With HSE06+D3(BJ), we obtain for the magnesium zinc oxide Mg₃ZnO₄ [#123] a calculated smallest valence-to-conduction band gap at the same k-point of 5.312 eV.
Calculations on PbGeTi₂O₆ [#107] with HSE03 yield a calculated smallest valence-to-conduction band gap at the same k-point of 3.671 eV.
With GW (G0W0@PBE), we obtain for cubic LaAlO3 [Pm-3m] a calculated smallest valence-to-conduction band gap at the same k-point of 4.928 eV. In experiments on LaAlO3 (R-3c), the band gap is 5.6 eV (single crystal, optical measurement).
With HSE06, we obtain for SnSi₂GeO₈ [#5] (+2.4% uniaxial strain along [010]) a calculated smallest valence-to-conduction band gap at the same k-point of 5.308 eV.